DFT results

At the r2SCAN meta-GGA level, CrFe3PtNi [Pmm2] (at 2.5 GPa) (remark: doubtful) shows a net spin moment of 1.01 μB per atom.
At the r2SCAN+rVV10 level, VSnS3Se [Pm] shows a net spin moment of 0.17 μB per atom.
At the HSE12s level, CoFe2 [P-3m1] (+2.4% biaxial strain in (0001), no Poisson relaxation) shows a net spin moment of 2.65 μB per atom.
At the DFT (PBEsol) level, NpCl3 [P63/m] shows a net spin moment of 1.00 μB per atom.
When unstrained Fe2MnSi (Fm-3m) is measured, the saturation moment per atom is 0.55 μB (polycrystal, 3 K, vibrating sample magnetometry). According to r2SCAN meta-GGA, Heusler Fe2MnSi (biaxial ε∥ = -1%, (001) plane) has a net spin moment of 1.59 μB per atom.
At the SOGGA11 level, CrMn2GeS6 [R3] shows a net spin moment of 0.60 μB per atom.
At the DFT (PBEsol) level, Ni2Pd2Co [I4mm] shows a net spin moment of 0.76 μB per atom.
When Fe0.6Ni0.4 (alloy, Fm-3m) is measured, the saturation moment per atom is 1.8 μB (experimental value quoted from Swartzendruber et al.). According to r2SCAN meta-GGA, Ni2Fe3 [P4/mmm] has a net spin moment of 1.96 μB per atom.